Simulation summary

formula  symmetry  experiment  functional  remark  result
LaFeNi4  P6222  LaFeNi4 (alloy, P6/mmm): ordered moment = 2.11 μB (for Fe, 20 K, neutron powder diffraction)  DFT (r2SCAN)  -  maximum on-site magnetic moment 2.96 μ_B; spontaneous magnetization 0.57 T; abs((N_↑ − N_↓)/(N_↑ + N_↓)) at EF 54 %; energy of the lowest non-ferromagnetic order relative to the ferromagnetic state 22.7 meV per magnetic atom
PtCu2Cl6  Pnnm  -  r2SCAN+rVV10  -  maximum on-site magnetic moment 0.56 μ_B; spontaneous magnetization 0.00 T; energy of the lowest non-ferromagnetic order relative to the ferromagnetic state -7 meV per magnetic atom
Co2Mg4GeO8  P4/nmm  -  r2SCAN+U  -  maximum on-site magnetic moment 2.59 μ_B; spontaneous magnetization 0.00 T; energy of the lowest non-ferromagnetic order relative to the ferromagnetic state -45 meV per magnetic atom
SrMnIrO6  P312  -  DFT (r2SCAN)  -  maximum on-site magnetic moment 2.41 μ_B; spontaneous magnetization 0.00 T
GaMnY  Amm2  -  DFT (r2SCAN)  -  maximum on-site magnetic moment 3.91 μ_B; spontaneous magnetization 0.19 T; abs((N_↑ − N_↓)/(N_↑ + N_↓)) at EF 79 %; energy of the lowest non-ferromagnetic order relative to the ferromagnetic state -183.9 meV per magnetic atom
RhBaF6  R-3m  -  DFT (r2SCAN)  the magnetic order is undecided  maximum on-site magnetic moment 0.58 μ_B; spontaneous magnetization 0.10 T; energy of the lowest non-ferromagnetic order relative to the ferromagnetic state 1 meV per magnetic atom
OsFeBa3O7  I4mm  -  r2SCAN+U  -  maximum on-site magnetic moment 3.84 μ_B; spontaneous magnetization 0.00 T; energy of the lowest non-ferromagnetic order relative to the ferromagnetic state -158.7 meV per magnetic atom
KMnRuBr6  P312  -  r2SCAN+U+rVV10  the magnetic order is undecided  maximum on-site magnetic moment 4.53 μ_B; spontaneous magnetization 0.17 T; energy of the lowest non-ferromagnetic order relative to the ferromagnetic state 0.0 meV per magnetic atom